Task: estimate the hybrid DFT (HSE06) result for MgZnBi4Se8 (R3m).
Answer: theoretical smallest direct gap 1.674 eV

Q: What does GW (G₀W₀@PBE) give for beta-Cu<sub>2</sub>BaS<sub>2</sub>?
A: The theoretical smallest direct gap is 0.911 eV.
As measured, Cu2BaS2 (α, Pnma) has a band gap of 2.3 eV.

Task: estimate the DFT (r2SCAN) result for orthorhombic TaAuLi<sub>2</sub>Se<sub>2</sub>S<sub>2</sub> (#42).
Answer: theoretical smallest direct gap 1.286 eV

Task: estimate the DD-r2SCANH result for trigonal Al<sub>6</sub>GaBN<sub>8</sub> (#156).
Answer: theoretical smallest direct gap 5.811 eV

Q: What does BLYP+D3(BJ) give for Ba3Sr2CaO6 (C2)?
A: The theoretical smallest direct gap is 2.662 eV.

Q: What does DFT-PBEsol give for hexagonal La<sub>2</sub>S<sub>2</sub>HF (#187)?
A: The theoretical smallest direct gap is 2.008 eV.

Q: What does LDA (VWN) give for Ge6Se5Te (C2/m) (remark: doubtful: the gap is so narrow that the bands may be crossed or inverted)?
A: The theoretical smallest direct gap is 0.041 eV.

Q: What does PBE0-1/3 give for monoclinic ZnHgMg<sub>2</sub>Se<sub>3</sub>S (#8)?
A: The theoretical smallest direct gap is 3.397 eV.

Task: estimate the hybrid DFT (HSE06) result for Sr2Cu2MgO2Se2 (I4/mmm) (at 16 GPa).
Answer: theoretical smallest direct gap 3.198 eV and orientationally averaged effective hole mass (harmonic average) 0.530 m_e

Q: What does GLLB-SC give for tetragonal barium zirconium nitride BaZrN<sub>2</sub> (#122)?
A: The theoretical smallest direct gap is 4.205 eV.
Measurements on BaZrN2 (P4/nmm) find a smallest direct gap of 1.99 eV (298 K, diffuse reflectance).

Q: What does rMGGAC give for orthorhombic sodium magnesium iodide Na<sub>2</sub>MgI<sub>4</sub> (#65)?
A: The theoretical smallest direct gap is 4.896 eV.

Task: estimate the MN12-SX result for orthorhombic PbSrGeSe<sub>4</sub> (#40) ([100], [010] shear strain component = +3.6%).
Answer: theoretical smallest direct gap 2.307 eV and median energy of optical excitations 5.002 eV

Q: What does GLLB-SC give for orthorhombic tantalum selenide Ta<sub>2</sub>Se<sub>5</sub> (#59) (-3% (001) biaxial strain, out-of-plane dimension fixed)?
A: The theoretical smallest direct gap is 1.059 eV.

Q: What does hybrid DFT (HSE06) give for cubic barium aluminum niobate (#225) (+2% (111) biaxial strain, out-of-plane dimension fixed)?
A: The theoretical smallest direct gap is 4.460 eV, the strain-induced change in total energy is 12.39 meV atom⁻¹ and the average in-plane stress (tensile positive) is 8.060 GPa.

Q: What does DFT (r2SCAN) give for LuI3O9 (P21/c)?
A: The theoretical smallest direct gap is 4.180 eV.

Task: estimate the DFT (LDA) result for trigonal ZrHf<sub>3</sub>S<sub>4</sub>Se<sub>4</sub> (#164) (remark: doubtful: the gap is so narrow that the bands may be crossed or inverted).
Answer: theoretical smallest direct gap 0.792 eV

Task: estimate the HSE06+D3 result for BiSe2 (C2/m).
Answer: theoretical smallest direct gap 1.366 eV

Task: estimate the DD-r2SCANH result for cubic CSe (#198).
Answer: theoretical smallest direct gap 5.820 eV

Task: estimate the hybrid DFT (HSE06) result for Ba3As2Sb (P-62m) (-2.4% biaxial strain in the (10-10) plane).
Answer: theoretical smallest direct gap 1.129 eV, strain-induced change in total energy 7.470 meV atom⁻¹ and average in-plane stress (tensile positive) -1.267 GPa

Q: What does hybrid DFT (HSE06) give for rhombohedral Al<sub>2</sub>Ga<sub>2</sub>BAs<sub>5</sub> (#160)?
A: The theoretical smallest direct gap is 0.935 eV.

Task: estimate the DFT (r2SCAN) result for rhombohedral cadmium mercury selenide Cd<sub>3</sub>HgSe<sub>4</sub> (#160) (with the lattice vectors of Cd<sub>3</sub>HgS<sub>4</sub>).
Answer: theoretical smallest direct gap 0.638 eV

Task: estimate the hybrid DFT (HSE06) result for triclinic sodium silver iodide NaAgI<sub>6</sub> (#2) ((001)-plane biaxial strain: -0.75%).
Answer: theoretical smallest direct gap 0.870 eV, strain-induced change in total energy 0.198 meV atom⁻¹ and average in-plane stress (tensile positive) -0.092 GPa

Q: What does HISS+SOC give for orthorhombic Cd<sub>2</sub>PbSSe<sub>2</sub> (#44)?
A: The theoretical smallest direct gap is 1.840 eV and the orientationally averaged effective hole mass (harmonic average) is 0.838 m_e.

Q: What does hybrid DFT (HSE06) give for α-quartz SiO2 (P3221) (+1.2% shear strain between [11-20] and [0001])?
A: The theoretical smallest direct gap is 8.018 eV, the median energy of optical excitations is 15.88 eV, the strain-induced change in total energy is 0.293 meV atom⁻¹ and the shear stress is 0.650 GPa.
Experimentally, unstrained SiO2 (P42/mnm) has an optical gap of 8.75 eV (single crystal, 290 K, optical absorption threshold).